Compound & Symmetry & Case & Method & Cell volume per atom [Å³/atom] & observed \\
\hline
CsLiAg2Cl6 & I-4m2 & 1.5 GPa & PET-OMat-S (machine-learned potential) & 26.0 & - \\
Cd3In2GeO8 & Cm & uniaxial [100] strain of -2% & LDA & 13.1 & - \\
half-Heusler YNiSb & - & - & GGA-PBEsol & 20.6 & volume 20.96 Å³/atom (diffraction) \\
LiCuAl2 & P-3m1 & - & GGA-PBEsol & 18.6 & - \\
Ga8P7As & R3 & (0001)-plane biaxial strain: -2% & GGA-PBEsol & 18.1 & - \\
SmCr2Cu2Al & P6/mmm & - & GGA-PBE & 17.0 & - \\
Y2InAs3 & P-6m2 & - & PET-MAD-S 1.6 (machine-learned potential) & 24.7 & - \\
HfTi3Si8 & Amm2 & - & PET-OMat-S (machine-learned potential) & 14.9 & - \\
CoFe & Amm2 & +2.4% biaxial strain in the (100) plane & GGA-PBEsol & 11.2 & unstrained CoFe (Pm-3m): volume 11.66 Å³/atom (diffraction) \\
Mg4WSiO8 & P3m1 & - & PET-OMat-S (machine-learned potential) & 11.7 & - \\
SrCaRu2O6 & I-42m & uniaxial [110] strain of +1.5% & GGA-PBEsol & 11.6 & - \\
mercuric sulfide (HgS) & P6_3mc & starting from P63mc structure 1 & r2SCAN+D3(BJ) & 25.8 & HgS (F-43m): volume 25.05 Å³/atom (diffraction) \\
TiPt2Pd & P4mm & - & GGA-PBE & 15.5 & - \\
TiCo2Cu & P3m1 & - & MACE-MPA-0 (machine-learned potential) & 12.8 & - \\
SrCaTi2O6 & I-42m & (001)-plane biaxial strain: -0.8% & GGA-PBEsol & 11.3 & - \\
rock salt zirconium mononitride & - & - & GGA-PBE & 12.1 & volume 11.99 Å³/atom (diffraction) \\
La2RuAlO6 & P4/mmm & 3 GPa & GGA-PBEsol & 11.3 & - \\
Ru3RhCo2Al6 & Cmmm & (001)-plane biaxial strain: +0.8% & GGA-PBEsol & 12.8 & - \\
BeCdSeS & Pmm2 & - & LDA & 19.9 & - \\
Y2Sc2InGa2N7 & Imm2 & (010)-plane biaxial strain: +1% & r²SCAN & 12.1 & - \\
wurtzite indium(III) phosphide & - & uniaxial [1-100] strain of +0.8% & GGA-PBE & 26.7 & unstrained InP (F-43m): volume 25.03 Å³/atom (diffraction) \\
GeSiO4 & P2/c & (001)-plane biaxial strain: +1% & GGA-PBE & 8.8 & - \\
Ag2Ni3Sn2 & Cm & (010)-plane biaxial strain: -3% & MACE-MPA-0 (machine-learned potential) & 16.8 & - \\
TaMoS3Te & P3m1 & - & r2SCAN+rVV10 & 20.5 & - \\